First-principles data

compound & space group & method & remark & enthalpy of formation [eV/atom] & experiment \\
\hline
Ru$_{2}$Cu$_{3}$ & I4/mmm & DFT-r2SCAN & - & 0.30 & - \\
Sn$_{5}$PbS$_{2}$Se$_{4}$ & C2/m & SOGGA & - & -0.46 & - \\
Rb$_{3}$As & Fm$\bar{3}$m & DFT-HSE06 & - & -0.25 & - \\
YAgAu$_{2}$ & P4/mmm & TM & - & -0.38 & - \\
TiMo$_{2}$Si$_{2}$C$_{5}$ & P3m1 & DFT (LDA) & - & 0.12 & - \\
FeCo$_{2}$Ga$_{3}$ & P4/mmm & DFT-PBEsol & - & -0.27 & - \\
In3AlP2As2 & C2 & DFT-r2SCAN & - & -0.46 & - \\
beta-Nb$_{2}$N & P$\bar{3}$1m & DFT (LDA) & - & -1.24 & formation enthalpy = -0.8832 eV/atom (298.15 K, combustion bomb calorimetry) \\
TiCu$_{2}$Al$_{2}$ & I4/mmm & SCAN+rVV10 & - & -0.26 & - \\
Ti$_{2}$Sn & P6$_{3}$/mmc & DFT (LDA) & - & -0.43 & - \\
ZrAuIn$_{2}$ & P4/mmm & LAK & doubtful: it includes the strain energy of another functional's geometry & -0.35 & - \\
SnAgSb & P4/nmm & DFT-PBEsol & - & 0.06 & - \\
RbBr$_{3}$ & P$\bar{1}$ & MS-PBEl & doubtful: it includes the strain energy of another functional's geometry & -0.99 & RbBr3 (Pnma): formation enthalpy = -100 kcal/mol (298 K) \\
CoBiS & Pmn21 & DFT-r2SCAN & - & -0.20 & - \\
YRhH6 & R-3m & PET-OMAD-S (machine-learned potential) & - & -0.45 & - \\
Cu$_{2}$InGaO$_{4}$ & P$\bar{6}$m2 & PBEsol+D3(BJ) & doubtful: it includes the strain energy of another functional's geometry & -1.21 & - \\